ScCoTeSe (space group P3m1) by DFT-LDA => energy of formation -0.8 eV per atom
B3 aluminum monophosphide, (110) biaxial strain, ε = -2% by r2SCAN+D3(BJ) => computed smallest direct gap 3.800 eV [experiment: unstrained AlP (F-43m): smallest direct gap = 3.62 eV (experimental value from Madelung's handbook)]